Calculated properties

PET-OMAD-S+D3(BJ) (machine-learned potential) predicts that gamma-GaSe (space group R3m) has a V/N of 22.9 Å^3/atom. In experiments on GaSe (P63/mmc), the volume is 24.13 Å³/atom (diffraction).
HSE06@PBE gives the (11-20) surface of CdHgBeTe3 (space group P3m1) (8.9 Å film) a computed minimum direct band gap of 1.870 eV.
PW91 predicts that GeSi₅N₈ (space group Pm) (remark: doubtful: it includes the strain energy of another functional's geometry) has a ΔH_f of -0.87 eV/atom.
GGA-PBEsol gives the neutral Sr_{Ca} defect (14-fold site) in Sr₂Ca₂Sb₂O (space group Imm2) (35-atom supercell, referenced to the pure elements) a defect formation energy of 0.27 eV.
LDA predicts that the neutral In_{Cu} defect in CuInSnO₄ (space group Imma) (28-atom supercell, referenced to the pure elements) (remark: doubtful: it includes the strain energy of another functional's geometry) has a defect formation energy of -1.89 eV.
SevenNet-l3i5 (machine-learned potential) gives the Ge_{As} defect (site 2 of 3) in Ga₄AlP₂As₃ (space group Cm) (sublattice concentration 1/9) a substitutional energy of 0.88 eV.
rev-vdW-DF2 gives a two-dimensional structure of Sn₂SbS₂I₃ (space group Cmc2₁) (1-layer-thick film) a harmonic mean of the directional hole effective masses of 2.191 m₀.
GGA-PBE predicts that Mn₂GaAl (110) (space group Pmmm) (8.7 Å thick film) has a specific surface energy of 1.52 J/m².
GGA-PBE predicts that AuIn₂ (111) (space group Fm3̄m) (15.1 Å thick film) (remark: doubtful: it includes the strain energy of another functional's geometry) has a specific surface energy of 0.46 J/m².
r2SCAN+D3(BJ) gives In₂GaAs₂Sb (010) (space group Imm2) (6.4 Å thick film) an E_vac − E_CBM of 4.21 eV.
r²SCAN predicts that Zr substituting for Sc (site 2 of 2) in YSc2Al2N5 (space group R3m) (1 in 8) has an a-axis length of 3.124 Å, a c-axis lattice parameter of 38.36 Å, an average distance from the impurity site to the 6 nearest atoms of 2.221 Å and a lattice volume change on a per-atom basis of 0.135 %.
r²SCAN gives Y substituting for Zr (site 2 of 2) in HfZr3O8 (space group Pmm2) (1 in 6) a substitutional energy of 2.45 eV.
WC predicts that LaAuGe (112̄0) (space group P6₃mc) (4.5 Å thick film) (remark: doubtful) has an electronic density of states near the Fermi level (within about 0.2 eV) of 0.374 states/eV per atom.
PET-OMat-S+D3(BJ) (machine-learned potential) gives HfSnS₂Se₂ (space group Pm) a compression modulus of 34 GPa.
PBE+D3 predicts that the (0001) surface of GaAlO3 (space group R-3) (13.4 Å film) has an ionization potential (IP) of 6.62 eV.
HSE06@PBE gives a (112̄0)-oriented film of GaP (thickness of about 8 Å, with substitution of the outermost P by As) an E_vac − E_CBM of 3.45 eV.
PBEsol+D3(BJ) gives the (001) surface of strontianite (SrCO3) (space group Pnma) (4.2 Å film) (remark: doubtful: it includes the strain energy of another functional's geometry) a specific surface energy of 0.94 J/m².
LDA gives Ge₂Si (space group F222) (-1% biaxial strain in the (110) plane ({100} of the parent cubic lattice)) a computed maximum bandgap in the neighbourhood of the Fermi energy of 0.443 eV and a computed energy separation between the highest filled and lowest empty states of 0.443 eV.
GGA-PBE gives Ga₄SbAs₂P (space group P4̄2m) a density of 4.931 g/cm3, a mean NN distance of 2.477 Å, an a-axis length of 5.811 Å, a c-axis lattice parameter of 5.800 Å, a mean interatomic distance between arsenic and its 4 nearest neighbouring atoms of 2.507 Å and a mean interatomic distance between antimony and its 4 nearest neighbouring atoms of 2.612 Å.
r²SCAN predicts that the neutral V_{Rb} defect in perovskite-type RbNbO₃ (space group Amm2) (30-atom supercell, referenced to the pure elements) has a defect formation energy of 4.93 eV.
GGA-PBE predicts that FeSb₂ (010) (space group Pnnm) (9.8 Å thick film) has a magnetic moment per atom of 0.49 μ_B/atom.
GGA-PBEsol predicts that Pt substituting for Ni in NbNiSi (space group F-43m) (1 in 8) has an electronic density of states near the Fermi level (within about 0.4 eV) of 0.691 states/eV per atom.
WC predicts that the (110) surface of zinc-blende SiGe (space group F-43m) (9.9 Å film, hydrogen-capped) has a computed band gap E_g of 1.10 eV. Experimentally, Si0.5Ge0.5 (alloy, amorphous) has an optical gap of 1.43 eV (film, hydrogenated a-Si,Ge:H, about 50 at.% Ge, magnetron sputtered, Tauc plot).
GGA-PBE predicts that the neutral V_{Al} defect in La₂CrAlO₆ (space group R3̄) (40-atom supercell) has a total spin magnetic moment of the cell of 9 μB and a maximum spin magnetic moment on a single atom of 2.071 μB.